Computed values

According to the RPA on the volume (on r²SCAN's orbitals), the barium yttrium silver selenide BaYAgSe3 (space group No. 63) has a V0 (RPA) of 26.68 A^3/atom. Measurements on it find a volume of 26.36 Å³/atom (diffraction). At the the RPA on the volume (on r²SCAN's orbitals) level, Li2In(HPO4)(PO4) (space group No. 4) shows a V0 (RPA) of 10.74 A^3/atom. At the the RPA on the volume (on r²SCAN's orbitals) level, Rb2KAlO3 (space group Cmme) shows a V0 (RPA) of 18.09 A^3/atom. At the the RPA on the volume (on r²SCAN's orbitals) level, Sr2P4O12·6H2O (space group No. 2) shows a V0 (RPA) of 10.51 A^3/atom. When Sr2P4O12·6H2O (P-1) is measured, the volume is 10.60 Å³/atom (diffraction). At the the RPA on the volume (on r²SCAN's orbitals) level, the thallium silver thorium selenide Tl2Ag2ThSe4 (space group No. 12) shows a V0 (RPA) of 26.58 A^3/atom. At the the RPA on the volume (on r²SCAN's orbitals) level, La2Ru5B4 (space group Fmmm) shows a V0 (RPA) of 14.37 A^3/atom. According to the RPA on the volume (on r²SCAN's orbitals), MgIn2S4 (magnesium indium sulfide) (space group No. 227) has a V0 (RPA) of 22.10 A^3/atom. Experimentally, it has a volume of 21.80 Å³/atom (diffraction). At the the RPA on the volume (on r²SCAN's orbitals) level, Cu2GaBS4 (space group I-42m) shows a V0 (RPA) of 16.32 A^3/atom. At the the RPA on the volume (on r²SCAN's orbitals) level, the tantalum chromium boride Ta2CrB2 (space group No. 127) shows a V0 (RPA) of 11.29 A^3/atom. At the the RPA on the volume (on r²SCAN's orbitals) level, YTh2B6C3 (space group No. 191) shows a V0 (RPA) of 11.76 A^3/atom. According to the RPA on the volume (on r²SCAN's orbitals), intermetallic CaY3Rh8 (space group No. 160) has a V0 (RPA) of 17.62 A^3/atom. According to the RPA on the volume (on r²SCAN's orbitals), β-Zn2V2O7 (space group C2/m) has a V0 (RPA) of 12.30 A^3/atom. Experimentally, it has a volume of 12.71 Å³/atom (diffraction).